Computed values

Hf3 Li2 N4 in #166
functional: DFT-PBEsol
formation energy: -1.5 eV/atom

LiBe2BO4 in Pnma, (010) surface
functional: DFT-r2SCAN
surface energy: 1.0 J/m2

As24 Ge16 Mn1 P7 Sb1 Zn15 in #1
functional: DFT-r2SCAN
volume: 22 Å³/atom

(201) As1 In3 Se3 surface in #8
functional: DFT-r2SCAN
surface energy: 0.4 J/m2

Al1 Be2 Sb1 Te2 in #9
functional: r2SCAN+rVV10
volume: 25 Å³/atom

Bi2 Mg5 Te2 in #164
functional: DFT-HSE06
calculated least direct gap: 1.43 eV
calculated band gap with spin-orbit coupling: 0.48 eV

WAs2Te2 in P3m1
functional: r2SCAN+rVV10
remark: with spin-orbit coupling
energy above competing phases: 36 meV/atom

B2 Hf1 O6 Pb1 in #148
functional: DFT-r2SCAN
formation energy: -2.7 eV/atom

KY3O4F2 in P-3m1, (01-12) surface
functional: r2SCAN+rVV10
surface energy: 0.9 J/m2

Mn1 Rh2 Sb1 Zn1 in #129
functional: DFT-r2SCAN
remark: the magnetic order is undecided
lead of parallel spins over the best other order: -1 meV per magnetic atom

Cl2 Pt2 Sb2 Sr3 in #166
functional: r2SCAN+rVV10
density: 6.52 g/cm³
cohesive energy: 4.54 eV/atom
states at Fermi level: 0.439 per eV per atom

Zr4Rh2B11 in R-3m
functional: DFT-r2SCAN
density: 6.75 g/cm³
energy above competing phases: 83 meV/atom
cohesive energy: 6.75 eV/atom
states at Fermi level: 0.16 per eV per atom

F1 H1 In1 N1 in #19
functional: HSE06+D3
calculated least direct gap: 3.99 eV
calculated band gap with spin-orbit coupling: 3.48 eV
density: 5.61 g/cm³
energy above competing phases: -13 meV/atom

O4 Pd3 Sr1 in #223
functional: DFT-HSE06
calculated least direct gap: 0.32 eV
experiment: band gap = 0.22 eV (cubic NaPt3O4-type, ceramic, transport measurements)

Cd2Cr3IrS8 in Pmma
functional: DFT-HSE06
calculated band gap: 2.2 eV

BaCaSi2N4 in Pbcm
functional: r2SCAN+rVV10
volume: 14 Å³/atom

LiSrGaN2 in P-1
functional: DFT-r2SCAN
volume: 13 Å³/atom
experiment: LiSrGaN2 (C2/m): volume = 13.00 Å³/atom (diffraction)

Nb5Re3 in Im-3m
functional: revTPSS
density: 13.01 g/cm³
states at Fermi level: 0.44 per eV per atom

KTaAs2 in R-3m
functional: DFT-r2SCAN
calculated band gap: 0.0 eV

Br6 Na3 Sc1 in #14
functional: DFT-HSE06
calculated least direct gap: 4.61 eV
calculated band gap with spin-orbit coupling: 4.44 eV

N4 Ti1 Zn2 Zr1 in #7
functional: the study of doping limits (r2SCAN, against HSE06's band edges)
n-type doping limit below the conduction-band bottom: 0.64 eV
p-type doping limit above the valence-band top: 1.69 eV
lower doping limit: 0.64 eV

antiperovskite Sr3PbO in Pm-3m
functional: DFT-r2SCAN
volume: 28 Å³/atom
experiment: volume = 27.32 Å³/atom (diffraction)

Cu21Mn3Si3O12(PO4)5 in P1
functional: DFT-HSE06
calculated band gap: 2.0 eV

Heusler Ru<sub>2</sub>TaAl, without spin polarization
functional: DFT-r2SCAN
calculated band gap: 0.0 eV